Calculated properties

LaSb3Te7Se2 (space group C2221, orthorhombic), gap: HSE06, wavelength: 589, thickness: 50 by r2SCAN with independent particles and HSE06's gap, at long wavelengths -> independent-particle refractive index in the long-wavelength limit 4.32, independent-particle birefringence Δn in the long-wavelength limit 0.488
HfSn(BO3)2 (space group P-1, triclinic) by DFT (r2SCAN) -> E_f -2.65 eV per atom
TiPt2Zn (space group Fm-3m) by r2SCAN, with independent particles -> film k at 193 nm 2.33, n_film(193 nm) 1.33, thickness for OD 3 at 193 nm 47 nm
CuGa2 (space group Fm-3m, cubic) by r2SCAN+rVV10 -> cell volume per atom 15.6 Å³ per atom; vs lab value: CuGa2 (P4/mmm): volume = 15.59 Å³/atom (diffraction)
TlBa2Hg2V3O12 (space group I41/acd, tetragonal) by hybrid DFT (HSE06) -> computed smallest direct gap 3.23 eV, computed band gap in the presence of spin-orbit coupling 3.22 eV
CaGa2O4 (space group P21/m, monoclinic), carriers: electrons by a thermal average over PBEsol's bands (fitted to HSE06's) -> electron conductivity mass m*c from the HSE06 band structure 0.371 m₀
KPo4Te3 (space group Pm-3m, cubic) by r2SCAN+rVV10 -> cell volume per atom 35.2 Å³ per atom
RhIrB2 (space group P-6m2, hexagonal) by DFT (r2SCAN) -> mean linear thermal expansion coefficient at 300 K within the full quasi-harmonic approximation (r2SCAN) 8.1 ppm/°C, r²SCAN fraction of the positive part of CTE(300 K) compensated by modes with γi < 0 0.00 %, r2SCAN mismatch in average coefficient of linear thermal expansion over 300–1000 K against a target of 8 × 10⁻⁶/K 1 ppm/°C
Be2GeO4 (space group I-42d, tetragonal) by DFT (r2SCAN) -> computed smallest direct gap 4.78 eV
TlAgBi2Se4 (space group R-3m, rhombohedral) by r2SCAN+rVV10 -> magnetic moment per atom 0.00 μ_B/atom
HfSe5 (space group Pmmn, orthorhombic) by rev-vdW-DF2 -> magnetic moment per atom 0.00 μ_B/atom
BeS (space group P63/mmc) by an optimally tuned hybrid (PBE-based) -> computed energy difference ΔEg between the smallest direct and fundamental band gaps using the optimally tuned (OT) hybrid 2.18 eV, optimally tuned short-range exact-exchange fraction 26.3 %, Wannier spread Ω of the orbital used for tuning 2.35 Å²
Ta2Nb2V7Ge (space group R-3m, rhombohedral) by DFT (r2SCAN) -> computed VBM–CBM gap 0.00 eV
Y2InThN2 (space group P63/mmc, hexagonal), (10-12)-oriented surface by DFT-PBEsol -> surface formation energy 1.35 J m⁻²
InMo3Se4 (space group P-1) by DFT (r2SCAN) -> volumetric mass density 6.88 g/cm³, cohesive energy per atom 4.24 eV per atom, electronic density of states at the Fermi level N(EF) 0.082 per eV per atom
Sr2La3B24H4 (space group I4/mmm, tetragonal) by DFT (r2SCAN) -> volumetric mass density 4.12 g/cm³, energy above the lowest-energy combination of other phases 15 meV per atom, cohesive energy per atom 5.83 eV per atom, electronic density of states at the Fermi level N(EF) 0.08 per eV per atom
HgCd3Se4 (space group P-43m, cubic), start: r²SCAN by GW (G0W0 from r2SCAN) -> computed VBM–CBM gap 1.13 eV
TiC2 (space group C2/c, monoclinic) by DFT (r2SCAN) -> modulus of rigidity (G) 40 GPa, Young's modulus E 109 GPa
RhIr3S6 (space group R3, rhombohedral), temperature: 300 by DFT (r2SCAN) -> κph ∥ c (300 K, BTE, r2SCAN) 25.98 W m⁻¹ K⁻¹
HfOs2 (space group P63/mmc) by DFT (r2SCAN) -> modulus of rigidity (G) 98 GPa, Young's modulus E 263 GPa
Bi8Zr3Ti5O28 (space group P1, triclinic), (11-2)-oriented surface by DFT (r2SCAN) -> surface formation energy 0.76 J m⁻²
PdPt2Ga6 (space group P-3m1, trigonal) by r2SCAN, from the optical spectrum -> free-carrier plasma energy 7.84 eV
BeAl2GeN4 (space group Pmn21, orthorhombic) by hybrid DFT (HSE06) -> magnetic moment per atom 0.00 μ_B/atom
KPb2MgZnV3O12 (space group I41/a), temperature: 300 by Boltzmann equation in r2SCAN+U -> directionally averaged κL at 300 K (BTE, r2SCAN+U) 0.91 W m⁻¹ K⁻¹, lattice thermal conductivity along the least conductive direction at 300 K (BTE, r2SCAN+U) 0.84 W m⁻¹ K⁻¹, r2SCAN+U Boltzmann-transport phonon thermal conductivity anisotropy factor (highest/lowest direction) at T = 300 K 1.12, mode-averaged phonon linewidth normalized by frequency at 300 K in r2SCAN with a Hubbard U correction 5.6 %, relative coherence contribution to the lattice thermal conductivity at 300 K (r2SCAN+U) 75 %
CaHf3C2N2 (space group P63/mmc, hexagonal) by DFT (r2SCAN) -> computed VBM–CBM gap 0.00 eV
TiTaB2 (space group P21/m, monoclinic), (110)-oriented surface by DFT (r2SCAN) -> surface formation energy 3.51 J m⁻²
NaLiN2 (space group Pnma, orthorhombic) by DFT (r2SCAN) -> r²SCAN fraction of the positive part of CTE(300 K) compensated by modes with γi < 0 0.00 %, Young's modulus times the square of the r2SCAN mean linear thermal expansion coefficient at 300 K 70.6 J/(m³ K²)
Sn4SbTe7 (space group P-3m1, trigonal) by r2SCAN+rVV10 -> E_f -0.22 eV per atom
NaCu3O4 (space group Pm-3n, cubic) by DFT (r2SCAN) -> computed VBM–CBM gap 0.00 eV
Mg4VO5 (space group I4/m), temperature: 300 by r2SCAN+U -> relative weight of four-phonon processes in the scattering of heat-conducting phonons at 300 K (r2SCAN+U Boltzmann transport) 6.0 %, Λ50 (r2SCAN+U phonon BTE, 300 K) 71.3 nm
Cu3Ta7O19 (space group P63, hexagonal) by r2SCAN+U -> E_f -2.78 eV per atom
HfZrCu2 (space group P4mm, tetragonal), (110)-oriented surface by DFT (r2SCAN) -> surface formation energy 1.80 J m⁻²